Computed values

HSE06 predicts that rhombohedral Mn2MoN (R3m) has a theoretical band gap of 0.00 eV.
LDA predicts that rhombohedral nickel monoaluminide (R-3m) (remark: doubtful: it includes the strain energy of another functional's geometry) has a formation energy of -0.43 eV/atom. As measured, NiAl (Pm-3m) has a formation enthalpy of -132.6 kJ/mol (solution calorimetry).
HSE06 predicts that cubic NbMo (Pm-3m) has a theoretical band gap of 0.00 eV.
PBEsol predicts that cubic FeZn6 (Fm-3m) (+3% biaxial strain in (111), no Poisson relaxation) has a density of states within about 0.2 eV of the Fermi level of 0.289 states/eV per atom, a spin polarisation near the Fermi level of 41.23 %, a magnetocrystalline anisotropy (positive for an easy axis) of 0.002 meV/atom, a magnetocrystalline anisotropy per volume (positive for an easy axis) of 0.026 MJ/m³, an orbital moment of the most magnetic element of 0.039 μB and an energy relative to the unstrained cell of 17.34 meV/atom.
PET-OMat-S (machine-learned potential) predicts that orthorhombic AgCu2O4 (Imma) ((010)-plane biaxial strain: -1.5%) has an energy relative to the unstrained cell of 2.471 meV/atom and a mean in-plane stress, positive in tension of -2.000 GPa.
r2SCAN+D3(BJ) gives triclinic C44H34N2S6 (P-1) (remark: doubtful: it includes the strain energy of another functional's geometry) a formation energy of -0.04 eV/atom.
HSE06 gives orthorhombic CdHgZn2S4 (Aem2) a density of 5.240 g/cm³, a mean distance to the nearest neighbour of 2.400 Å, a lattice constant a of 8.045 Å, a lattice constant b of 8.005 Å and a lattice constant c of 11.26 Å.
LMBJ gives monoclinic CsPbH (P21/m) (in the CsSnH lattice) a theoretical band gap of 0.95 eV.